First-principles data

With r2SCAN+rVV10 with HSE06 band edges, we obtain for the orthorhombic CaZrO3(001)/cubic InSb(110) heterojunction a valence band step from InSb to CaZrO3 of -3.51 eV and a conduction band step from InSb to CaZrO3 of 2.04 eV.

Calculations on the orthorhombic Sr3As4(010)/orthorhombic Ba3P4(010) heterojunction with r2SCAN+rVV10 with HSE06 band edges yield a valence band step from Ba3P4 to Sr3As4 of -0.0325 eV and a conduction band step from Ba3P4 to Sr3As4 of 0.0276 eV.

With r2SCAN, we obtain for Ni3P in I-4 a bulk elastic modulus of 221 GPa. Experiment gives it a bulk modulus of 195 GPa (295 K, synchrotron XRD in a diamond anvil cell with neon).

Calculations on cubic Si(100) covered by tetragonal Ba3TiS5(001) with r2SCAN+rVV10 yield a minimum atom–atom distance between film and substrate of 2.11 Å and an interfacial dipole of -2.02 eV.

Calculations on P41212 SiO2(001) on C2/c GdNbO4(110) with r2SCAN+rVV10 with HSE06 band edges (remark: 4f levels left out) yield a valence band step from GdNbO4 to SiO2 of -0.737 eV and a conduction band step from GdNbO4 to SiO2 of 1.63 eV.

Calculations on cubic Si(110) covered by tetragonal BaTiO3(100), lattice match 3 with r2SCAN+rVV10 yield an ideal work of separation (W_sep) of 1.40 J m-2, a minimum atom–atom distance between film and substrate of 1.65 Å and an interfacial dipole of -0.527 eV.

Calculations on Ir on amorphous HfO2 with r2SCAN (remark: a learned potential made the glass) yield a work function Φ of the detached electrode of 5.25 eV and a work per unit area to separate the interface without relaxation of 1.91 J m-2.

Calculations on Fm-3m Co2MnGa(100) on I4/mmm Ba2ZnN2(001) with r2SCAN+rVV10 yield a minimum atom–atom distance between film and substrate of 3.41 Å and an interfacial dipole of 2.70 eV.

With r2SCAN+rVV10, we obtain for CrSi2-type NbGe2(10-10) covered by tetragonal Co2B(101) an ideal work of separation (W_sep) of 3.97 J m-2, a minimum atom–atom distance between film and substrate of 2.29 Å and a work function difference (Co2B minus NbGe2) of 0.665 eV.

With r2SCAN+rVV10 with HSE06 band edges, we obtain for the tetragonal CuGaTe2(110)/cubic CdS(110) heterojunction a valence band step from CdS to CuGaTe2 of 1.63 eV and a conduction band step from CdS to CuGaTe2 of 0.720 eV.

With r2SCAN+rVV10 with HSE06 band edges, we obtain for the orthorhombic Al2TiO5(010)/hexagonal MoTe2(0001) heterojunction a valence band step from MoTe2 to Al2TiO5 of -3.85 eV and a conduction band step from MoTe2 to Al2TiO5 of -0.333 eV.

Calculations on monoclinic Gd3BiO3(20-1) covered by C49 ZrSi2(001) with r2SCAN+rVV10 (remark: this method failed a lab check: work of separation) yield an ideal work of separation (W_sep) of 1.67 J m-2.